Calculated properties

compound  symmetry  system  experimental value  method  remark  result
tantalum(IV) selenide (TaSe$_{2}$)  -  2D form, on the lattice of TaS2  -  DFT (PBEsol)  -  nearest-neighbor distance averaged over all atoms 2.570 Å; geometric thickness (center to center of the outermost atoms) 3.414 Å; average distance from the Se site to its 3 nearest neighbors 2.570 Å
gold (Au)  -  at 6 GPa  Au (fc cubic, Fm-3m) at ambient pressure: density 19.3 g/cm³ (293 K); Au (fcc, Fm-3m) at ambient pressure: a = 4.08 Å  DFT (PBEsol)  -  a 4.040 Å; ρ 19.84 g/cc; nearest-neighbor distance averaged over all atoms 2.857 Å; shortest Au nearest-neighbour distance 2.857 Å; d$_{max}$ from Au to its first coordination shell 2.857 Å; volumetric strain -3.062 %
trigonal CdZnSe$_{2}$  P3m1  -  -  DFT (PBEsol)  -  mean atomic volume 25 Å³ per atom
monoclinic GeSi$_{2}$N$_{4}$  Cc  +2% biaxial strain in the (001) plane  -  DFT (PBEsol)  -  CBM effective mass 0.39 m_0
monoclinic hafnium titanate (HfTiO$_{4}$)  P2$_{1}$/c  -  HfTiO4 (orthorhombic, Pbcn): optical gap 3.42 eV (film, as deposited, indirect allowed transition, XPS Hf:Ti 0.48:0.52, optical absorption)  GW (G₀W₀@PBE)  -  calculated band gap E$_{g}$ 3.8 eV
tetragonal PbSrHf$_{2}$O$_{6}$  P4/mmm  -  -  SevenNet-0 (machine-learned potential)  -  shear modulus (VRH average) 87.36 GPa; isotropic Young's modulus in the Voigt–Reuss–Hill (VRH) scheme 223.2 GPa; elastic stiffness c11 323.8 GPa; elastic stiffness c12 89.48 GPa; elastic stiffness c13 88.97 GPa; elastic stiffness c33 322.8 GPa
orthorhombic FeSbI  Pmn2$_{1}$  -  -  r2SCAN meta-GGA  -  calculated band gap E$_{g}$ 0.6 eV
orthorhombic barium titanium oxide  -  -3% biaxial strain in the (010) plane  unstrained BaTiO3 (Amm2): highest zone-centre phonon 532 cm⁻¹ (Raman scattering)  DFT (PBE)  without LO-TO splitting  highest Γ-point phonon frequency 528 1/cm